DFT results

Compound	Symmetry	Case	Theory	Remark	ω_max(Γ) [1/cm]	expt.
Li2O6PTa	P4/m	-	DFT-PBE	without LO-TO splitting	928	-
AlN4Sc3	Cmmm	-1.6% biaxial strain in the (001) plane	PET-OMAD-S (machine-learned potential)	without LO-TO splitting	727	-
disilver carbonate	C2/m	on the lattice of Na2CO3	DFT-PBEsol	without LO-TO splitting	1398	-
CuAu-type GaInP2	-	-	DFT-PBEsol	without LO-TO splitting	337	GaInP2 (alloy, F-43m): highest zone-centre phonon 372 cm⁻¹ (infrared transmission)